YTc₂ intermetallic (space group Fd3̄m)
functional: r2SCAN meta-GGA
mean atomic volume: 18 Å^3/atom
observed: YTc2 (P63/mmc): volume = 18.43 Å³/atom (diffraction)

As₂Ca₂Mg₃P₂Zn (space group Pm)
functional: r2SCAN meta-GGA
mass density: 3.30 g/cm^3
decomposition energy ΔE_d (compound minus competing phases): 11 meV per atom
cohesive energy of the solid: 3.39 eV atom⁻¹

BaPtAl intermetallic (space group P2₁3)
functional: r2SCAN meta-GGA
mean atomic volume: 27 Å^3/atom

NiCuSb2 (space group Pmma)
functional: r2SCAN meta-GGA
bulk modulus K: 104 GPa

chalcopyrite GeP₂Zn (space group I4̄2d)
functional: r2SCAN meta-GGA
weighted surface energy of the Wulff shape: 0.94 J/m²
fraction of the Wulff shape covered by the predominant {hkl} family: 35 %
flatness of the equilibrium crystal habit: 1
elongation of the Wulff polyhedron: 1.02
equilibrium morphology sphericity: 0.96
E_f of a 5 nm nanoparticle: -0.144 eV atom⁻¹

lead molybdenum oxide (Pb₂MoO₅) (space group C2/m)
functional: r2SCAN meta-GGA
mass density: 7.01 g/cm^3
decomposition energy ΔE_d (compound minus competing phases): -4 meV per atom
cohesive energy of the solid: 4.98 eV atom⁻¹
observed: density = 7.1 g/cm³ (single crystal)

Re₂ZnAl intermetallic (space group P4mm)
functional: r2SCAN meta-GGA
bulk modulus K: 218 GPa

BiAsO5 (space group Cc)
functional: r²SCAN+rVV10
net spin moment: 0.0 Bohr magnetons per atom